[MS2] monoclinic Pb3MoO6 [C2/m]: mean atomic volume = 15 Å³/atom
[PBEsol] tetragonal Pu4LaCo3 [I4/mcm] (remark: doubtful): total magnetic moment per atom = 2.4 Bohr magnetons per atom
[BLYP] CoAu2AgIn2 [R3m], on the lattice of PdAu2AgIn2: total magnetic moment per atom = 0.3 Bohr magnetons per atom
[r2SCAN] ZnSiP2 [Pna21], +1.5% uniaxial strain along [100]: median of the energy distribution of optical transitions = 4.814 eV, strain energy = 1.977 meV/atom, longitudinal stress in uniaxial tension (+) or compression (−) = 2.329 GPa
[r2SCAN] tetragonal VSnO4 [I4_1md], parallel magnetic moments: maximum local spin moment = 1.022 μ_B
[SevenNet-l3i5 (machine-learned potential)] Co5Pd [P4/mmm], +3% biaxial strain in the (110) plane: strain energy = 10.10 meV/atom, ⟨σ∥⟩ (tension positive) = 4.174 GPa
[PBEsol+D3(BJ)] monoclinic GaTeS [P2_1/c] (remark: doubtful: it includes the strain energy of another functional's geometry): ΔEf = -0.4 eV per atom
[BEEF-vdW] orthorhombic MnRu5 [Amm2]: DOS within ~0.2 eV of EF = 0.933 states/eV per atom
[PBEsol] triclinic CaCuAuSn2 [P-1]: ΔEf = -0.4 eV per atom
[PET-OMat-S (machine-learned potential)] tetragonal TaFeNi2 [P4/mmm] (remark: without LO-TO splitting): ω_max(Γ) = 254 cm-1
[vdW-DF2] hexagonal GaAg3 [P6_3/mmc]: computed band gap = 0.0 eV
[r2SCAN+D3(BJ)] tetragonal Ta2Se [P4/nmm]: a = 3.364 angstrom, cell length c = 9.903 angstrom, calculated density = 13.06 g cm⁻³, ⟨dNN⟩ = 2.717 angstrom, d_min(Se–first shell) = 2.664 angstrom, maximum first-shell bond length around selenium = 2.830 angstrom [measured: a = 3.375, c = 9.832 Å (diffraction)]
[PBEsol] tetragonal AgInSiSe4 [I-4]: effective mass of electrons = 0.14 mₑ
[PET-OMAD-S (machine-learned potential)] tetragonal CuGa2PSe2 [I-4m2]: ΔEf = -0.4 eV per atom
[HSE06] tetragonal Cs2TaOBr5 [I4mm]: computed smallest valence-to-conduction band gap at the same k-point = 3.217 eV
[PBEsol] orthorhombic Hf3NbCN3 [Amm2] (remark: doubtful: two programs disagree under PBEsol): ΔEf = -1.5 eV per atom